Simulation summary

1. SrPd₄Si₄ [I4/m]: r2SCAN meta-GGA plasma frequency 2.44 eV, rms Fermi velocity 5.17 ×10⁵ m/s, resistivity times mean free path 47.8 ×10⁻¹⁶ Ω m², lowest plasma frequency 2.12 eV, highest plasma frequency 2.98 eV, resistivity times mean free path along best axis 34.3 ×10⁻¹⁶ Ω m²
2. Zr₄IrCu [P4/mmm]: r2SCAN meta-GGA permittivity at 633 nm (ε1) 1.6, permittivity at 633 nm (ε2) 26
3. Gd₂AuAl₆Si₄ [R-3m]: r2SCAN meta-GGA volume 19.8 Å³ per atom [experiment: volume = 19.58 Å³/atom (293 K, diffraction)]
4. RbCuPuTe2Se [P21/m]: r2SCAN+rVV10 states at the Fermi level 0.40 per eV per atom
5. Ba₂LaAu₆ [P6/mmm]: r2SCAN meta-GGA unscreened plasma energy of free electrons 4.09 eV, least unscreened plasma energy over polarisations 2.80 eV, lowest plasmon 9.68 eV, plasmonic quality −ε1/ε2 at 633 nm 0.28, sunlight absorbed by an opaque piece 48 %, daylight through a 10 nm film 42 %
6. LaY₄Sc [C2/m]: r2SCAN meta-GGA formation energy 0.08 eV per atom
7. V₃PdC [C2/m]: r2SCAN meta-GGA volume 12.3 Å³ per atom
8. Sc₃ZrMn₈ [P1]: r2SCAN meta-GGA electrons per atom (filled shells, Sc 3d) 1.9, band centre from the Fermi level (filled shells, Sc 3d) -1.45 eV, electrons per atom (filled shells, Zr 4d) 3.3, band centre from the Fermi level (filled shells, Zr 4d) -1.64 eV, electrons per atom (filled shells, Mn 3d) 5.6, band centre from the Fermi level (filled shells, Mn 3d) -2.87 eV